DFT results

| Compound | Symmetry | Case | measured | Theory | Remark | Result |
|---|---|---|---|---|---|---|
| MnNiSi | Cm | - | - | HSE06 hybrid DFT | doubtful: it includes the strain energy of another functional's geometry | E_f -0.08 eV atom⁻¹ |
| WMnFeGa | F-43m | - | - | RPA@PBEsol | doubtful: it includes the strain energy of another functional's geometry | E_f -0.09 eV atom⁻¹ |
| VSe2 | R3m | at 0.5 GPa | - | DFT-LDA | - | net magnetization 0.18 μB/atom |
| MnC18N5H16O4 | P-1 | +4.5% uniaxial strain along [001] | - | rVV10 | doubtful | m_e* 3.12 m0 |
| Y2Mn3FeSi4 | P-4m2 | +4.5% shear strain between [001] and [110] | - | EV93 | - | net magnetization 0.63 μB/atom |
| tetragonal cuprous aluminum tetrabromide (CuAlBr4) | I-4 | - | CuAlBr4 (P-42c): optical gap = 4.39 eV (powder, diffuse reflectance onset) | B1WC | - | theoretical smallest valence-to-conduction band gap at the same k-point 4.046 eV |
| PuTl3 | Pm-3m | +3% biaxial strain in the (111) plane | - | DFT-LDA | - | mean density of states in a window of roughly ±0.4 eV centred on E_F 1.833 states/eV per atom; maximum site-projected spin moment 5.284 μ_B; elastic strain energy 16.21 meV/atom; direction-averaged in-plane stress σ_ip (positive for tension) 3.219 GPa |
| Cd2Hg2Se3Te | P3m1 | - | - | HSE06 hybrid DFT | - | theoretical band gap E_g 0.20 eV |